DFT results

- cotunnite-type CaH2 (space group Pnma), (010) surface, 7.1 Å film: RPBE ionization energy 4.30 eV
- Pt4Pd (space group C2/m): PW91 electronic DOS in a window of about ±0.2 eV centered on the Fermi energy 1.824 states/eV per atom
- Ag2InGaTe4 (space group I-4), Sn substituting for Ga, 1 in 5: HSEsol (remark: doubtful) total magnetization of the cell 0.998 μ_B
- VNbO5 (space group #31): PBE bulk modulus B 97 GPa
- silver (Ag): PBEsol lattice parameter along the a axis 4.053 Å, mass per unit volume 10.76 g cm⁻³, average nearest-neighbor distance ⟨dNN⟩ 2.866 Å, separation of the closest pair of atoms 2.866 Å; vs expt.: a = 4.09 Å (fcc), density = 10.4 g/cm³ (isotropic)
- iron monoboride (FeB) (space group #62): optB88-vdW electronic DOS in a window of about ±0.2 eV centered on the Fermi energy 0.781 states/eV per atom, spin polarization around the Fermi energy -75.70 %, largest local magnetic moment (spin contribution) 1.144 μ_B; vs expt.: ordered moment = 1.1 μB (for Fe, 4 K, magnetisation)
- ordered ZnGeAs0.5P1.5 (space group #5): r2SCAN+D3(BJ) atomic volume 20.2 Å³/atom
- Sr2MnFeO6 (space group Fm-3m), Cu substituting for Mn, 1 in 4: PBE lattice parameter along the a axis 7.716 Å, average distance from the impurity site to the 6 nearest atoms 2.010 Å, per-atom volume change ΔV/V0 0.155 %
- GaIn5Se6, freestanding sheet: PBEsol (remark: doubtful) E_vac − E_CBM 4.31 eV
- ordered Hf0.5Zr0.5Se3, freestanding sheet: HSE06 (remark: doubtful) ionization energy 5.65 eV
- Al2GaYN4 (space group #156), neutral oxygen at an interstitial site, 32-atom cell: PBE displacement d_max of the most displaced host atom 0.465 Å
- Bi3SbSe3Te3 (space group #6), freestanding sheet, 2 layers: LDA ionization energy 5.34 eV